* ordered Ga₀.₅Al₁.₅O₃ [R-3, #148], (11-20)-oriented surface, film 9.8 angstroms in thickness: HSE06 theoretical band gap 5.22 eV; vs expt.: Ga0.5Al1.5O3 (alloy, R-3c): band gap 7.88 eV (film, XPS energy-loss onset)
* ordered BiBr₀.₅ClI₁.₅, two-dimensional structure: PBE theoretical band gap 2.73 eV
* ordered Sn₀.₅Ge₀.₅O₂ [Cmmm, #65], (0 1 0)-oriented surface, film 9.8 angstroms in thickness: PBEsol theoretical band gap 0.94 eV
* InBP₂ [P3m1, #156], (11-20)-oriented surface, film 7.3 angstroms in thickness: WC theoretical band gap 0.57 eV
* chalcopyrite SnBeAs₂, (1 1 0)-oriented surface, film 15.8 angstroms in thickness: HSE06+D3(BJ) theoretical band gap 0.96 eV
* AlB2-type ScB2 [P6/mmm]: revPBE theoretical band gap 0.00 eV; vs expt.: band gap 0 eV (a metal, no gap)
* rock-salt zinc(II) oxide [Fm-3m, #225]: revPBE theoretical band gap 0.77 eV; vs expt.: ZnO (hexagonal): band gap 3.3 eV (4 K, direct)
* Pb3SSe2 [Immm], (100) surface, 6.4 Å film: PBEsol theoretical band gap 0.00 eV
* PdF₄ (palladium tetrafluoride) [I4₁md, #109], (1 0 0)-oriented surface, film 13.2 angstroms in thickness: PBE (remark: doubtful: the gap is so narrow that the bands may be crossed or inverted) theoretical band gap 0.02 eV
* Li₂Te (lithium telluride), thin (111)-oriented layer, ~11 Å thick: PBE theoretical band gap 2.86 eV
* WNb [Cmmm, #65], (0 1 0)-oriented surface, film 20.5 angstroms in thickness: PBEsol theoretical band gap 0.00 eV
* Li2TaNbO6 [R3]: HSE06@PBE theoretical band gap 5.46 eV